First-principles data

Nb4ZnSiC2 (space group P-6m2) by SevenNet-0 (machine-learned potential) => bulk modulus B0 162 GPa
HfSnK2TeSe3 (space group #6) by mBJ (remark: doubtful) => CBM effective mass 0.61 m0
CrCe3N (space group #221) by MACE-MPA-0 (machine-learned potential) (remark: without LO-TO splitting) => highest-frequency Γ mode without LO–TO splitting 357 cm-1
Ga2Co (space group #123), (110) biaxial strain, ε∥ = +2%, ε⊥ = 0 by HSE06 => density of states within about 0.2 eV of the Fermi energy 0.415 states/eV per atom, mean Fermi velocity ⟨vF⟩ 6.862 10⁵ m/s
AlGa5N4As2 (space group #156), keeping the Ga5AlN4P2 lattice by r²SCAN => density of states within about 0.4 eV of the Fermi energy 0.086 states/eV per atom
AlNbTi (space group #194) by HSE06 => atomic volume 16.5 Å^3/atom
K4SiGeAs4 (space group #23) by GGA-PBEsol => E_f -0.42 eV per atom
In2Sb2Te5Se (space group #6) by PET-MAD-S 1.6 (machine-learned potential) (remark: doubtful: it includes the strain energy of another functional's geometry) => E_f -0.30 eV per atom
In (space group #63) by GGA-PBEsol => atomic volume 25.8 Å^3/atom [measured: In (I4/mmm): volume 26.02 Å³/atom (diffraction)]
ZrY2C3 (space group #139) by BEEF-vdW => atomic volume 15.2 Å^3/atom
Mo7Ta (space group #123) by r²SCAN => lowest zone-center optical phonon frequency (negative if imaginary) 135.6 cm-1
W3MoS3Se5 (space group P3m1), at 4.5 GPa by HSE06+D3(BJ) => calculated smallest direct gap 1.706 eV